Benchmark for L12 ZrPt3 (Pm-3m)

Volume: lab: 15.88 Å³/atom (diffraction) | calculated: MS-PBEl 16.01 Å³/atom; r2SCAN+rVV10 16.18 Å³/atom; LDA 15.64 Å³/atom; GGA-PBE 16.56 Å³/atom; TM 16.04 Å³/atom; GGA-PBEsol 15.96 Å³/atom; r2SCAN+D3(BJ) 16.05 Å³/atom; PET-MAD-S 1.6 (machine-learned potential) 16.3 Å³/atom; optB88-vdW 16.6 Å³/atom; EAM (force field) 17.45 Å³/atom; HSE 16.11 Å³/atom; r²SCAN 16.27 Å³/atom; PET-OMAD-S (machine-learned potential) 15.94 Å³/atom; MACE-MPA-0 (machine-learned potential) 16.59 Å³/atom
Lattice constant a: lab: 3.99 Å | calculated: r²SCAN 4.022 Å; GGA-PBEsol 3.992 Å